DFT results

Within DFT-LDA, a sheet of SnSb2Te4 in R-3m, #166 (thickness of 2 layers) is found to have an EA of 4.4 eV. A sheet of GaInSSe in R3m, #160 (number of layers: 1) was studied in r2SCAN+D3(BJ) (remark: doubtful), where its EA equals 4.3 eV. A sheet of CdPbBr4 in P2/m, #10 (number of layers: 1) was studied in HSE06@PBE, where its EA equals 3.5 eV. Within SCAN, a (11-20) slab of alumina in R3m, #160 (slab thickness = 6.0 Å) is found to have an EA of 2.2 eV. In experiments on Al2O3 (phase not stated), the electron affinity is 1.92 eV. Within r2SCAN+D4, a (11-20) film of lithium gallium selenide (with a thickness of about 8 Å, orientation given in the ordered crystal's own axes) is found to have an EA of 4.3 eV. Within GGA-PBE, a (11-20) slab of InCdScO4 in R3m, #160 (slab thickness = 7.0 Å) is found to have an EA of 4.2 eV. Within r2SCAN+D3(BJ), a (100) slab of α-cadmium sulfate (slab thickness = 16.3 Å) is found to have an EA of 4.3 eV. Within r2SCAN meta-GGA, a (10-10) slab of LaNaTe2 in R-3m, #166 (slab thickness = 6.6 Å) is found to have an EA of 2.9 eV. Within PBE+D3(BJ), a sheet of ordered InSe0.5S0.5 in P6_3mc, #186 (number of layers: 1) (remark: doubtful) is found to have an EA of 4.6 eV. Within rev-vdW-DF2, a sheet of PtSnS2TeSe is found to have an EA of 4.7 eV. Within HSE06@PBE, a (010) slab of tantalum pentoxide in Pmmn, #59 (slab thickness = 6.5 Å) is found to have an EA of 3.0 eV. In the lab, Ta2O5 (phase not stated) shows an electron affinity of 3.3 eV. Within GGA-PBEsol, the (11-20) surface of NaNbO3 in R3c (11.0 Å film) is found to have an EA of 4.0 eV. Within GGA-PBE, a (11-20) slab of ordered AlP0.5As0.5 in R3m, #160 (slab thickness = 4.0 Å) is found to have an EA of 3.7 eV. Within DFT-LDA, the (10-10) surface of LiBaBi in P-62m (7.3 Å film) is found to have an EA of 2.6 eV. Within GGA-PBEsol, a (0001) slab of ilmenite lithium niobate (slab thickness = 4.7 Å) is found to have an EA of 2.6 eV. In the lab, LiNbO3 (R3c) shows an electron affinity of 1.5 eV. A sheet of cadmium chloride in P-4m2, #115 (thickness of 3 layers) was studied in r2SCAN+rVV10, where its EA equals 4.5 eV. A (0001) slab of beta-tin nitride (slab thickness = 3.4 Å) was studied in HSE06 hybrid DFT, where its EA equals 4.6 eV. A (110) slab of NiCs2O2 in I4/mmm, #139 (slab thickness = 9.2 Å) was studied in GGA-PBEsol, where its EA equals 2.8 eV. A (11-20) slab of alpha-magnesium bismuthide (slab thickness = 4.7 Å) was studied in GGA-PBE, where its EA equals 3.2 eV. The (110) surface of zinc-blende ZnS in F-43m (11.6 Å film) was studied in GGA-PBE, where its EA equals 3.8 eV. When it is measured, the electron affinity is 3.8 eV ((110) face, photoemission ionisation energy minus band gap). The (110) surface of zinc-blende HfC in F-43m (7.1 Å film) was studied in GGA-PBEsol, where its EA equals 3.1 eV. Within r2SCAN+D3(BJ), a sheet of InTe in R3m (3 layers) (remark: doubtful) is found to have an EA of 4.0 eV. A sheet of LiO4I in I4_1/a, #88 (thickness of 2 layers) was studied in PBEsol+D3(BJ), where its EA equals 6.2 eV. Within PBE0@PBE, a (11-20) slab of ordered Cd0.5Zn0.5Te in R3m, #160 (slab thickness = 4.4 Å) is found to have an EA of 2.6 eV.